fluorite-type SiO$_{2}$ (Fm$\bar{3}$m) by LDA → volume 7.7 Å³/atom [measured: SiO2 (P3221): volume 12.56 Å³/atom (diffraction)]
W2MoSi6 (C222), -1.2% biaxial strain in the (010) plane by LDA → calculated band gap 0.00 eV
nitratine (NaNO3) (R-3c), -3% biaxial strain in the (0001) plane by PBE → lattice constant a 5.008 Å, lattice constant c 17.62 Å, density 2.213 g/cm³, mean distance to the nearest neighbour 1.494 Å, shortest distance from N to its first shell of neighbours 1.267 Å, longest distance from N to its first shell of neighbours 1.267 Å [measured: unstrained NaNO3 (R-3c): density 2.257 g/cm³ (given as specific gravity); unstrained NaNO3 (soda niter (calcite type), R-3c): a = 5.07, c = 16.829 Å (298 K, X-ray diffraction)]
ZrSi6C4Ge3 (R3m) by LDA (remark: doubtful) → density of states within about 0.4 eV of the Fermi level 0.274 states/eV per atom